Simulation summary

## MoNi2Si2 (P4/mbm, tetragonal)
DFT (r2SCAN) results
density of states within about 0.2 eV of the Fermi energy: 0.136 states/eV per atom

## Hf2RuN3 (Immm, orthorhombic)
HSE03+SOC results
density of states within about 0.2 eV of the Fermi energy: 0.200 states/eV per atom

## Au5Ni (P4/mmm)
SOGGA results
density of states within about 0.2 eV of the Fermi energy: 0.454 states/eV per atom

## BeSn2ZnTe4 (C2/m, monoclinic)
hybrid DFT (HSE06) results
density of states within about 0.2 eV of the Fermi energy: 0.146 states/eV per atom

## BaPd2Ag4 (I4/mmm, tetragonal)
SOGGA results
density of states within about 0.2 eV of the Fermi energy: 0.343 states/eV per atom
G_VRH: 31.62 GPa
isotropic Young's modulus in the Voigt–Reuss–Hill (VRH) scheme: 85.79 GPa
elastic stiffness constant C11: 129.2 GPa
elastic stiffness constant C12: 106.5 GPa
elastic stiffness constant C13: 61.85 GPa

## TiVW2 (F-43m, cubic)
DFT (PBEsol) results
density of states within about 0.2 eV of the Fermi energy: 1.280 states/eV per atom
Fermi velocity averaged over the Fermi surface: 4.538 10⁵ m/s
G_VRH: 76.11 GPa
isotropic Young's modulus in the Voigt–Reuss–Hill (VRH) scheme: 205.8 GPa
elastic stiffness constant C11: 348.1 GPa
elastic stiffness constant C12: 172.6 GPa

## Ta2Au2In (I4/mmm, tetragonal)
hybrid DFT (HSE06) results
density of states within about 0.2 eV of the Fermi energy: 0.631 states/eV per atom

## Nb4Mo (I4/m, tetragonal)
WC results
density of states within about 0.2 eV of the Fermi energy: 1.163 states/eV per atom

## SnPb2CGe2 (I-4m2, tetragonal), [001]–[110] shear strain: +5.4%
OFR2 results
density of states within about 0.2 eV of the Fermi energy: 0.263 states/eV per atom
strain energy: 9.344 meV atom⁻¹
shearing stress (τ): 1.801 GPa

## gamma′-Ni3Al (Pm-3m), +2% uniaxial strain along [001]
optB86b-vdW results
density of states within about 0.2 eV of the Fermi energy: 0.917 states/eV per atom
Fermi velocity averaged over the Fermi surface: 2.384 10⁵ m/s
near-EF spin polarization: -40.20 %
maximum local spin moment: 0.251 Bohr magnetons
strain energy: 1.815 meV atom⁻¹
uniaxial stress (tension positive): 2.752 GPa
experimental value: unstrained Ni3Al (cubic Cu3Au type (L1_2), Pm-3m): ordered moment 0.075 μB (for Ni, magnetisation)

## rock-salt TiC (Fm-3m)
DFT-LDA results
density of states within about 0.2 eV of the Fermi energy: 0.153 states/eV per atom
Fermi velocity averaged over the Fermi surface: 5.516 10⁵ m/s

## Ru7Al (Fm-3m)
OFR2 results
density of states within about 0.2 eV of the Fermi energy: 1.151 states/eV per atom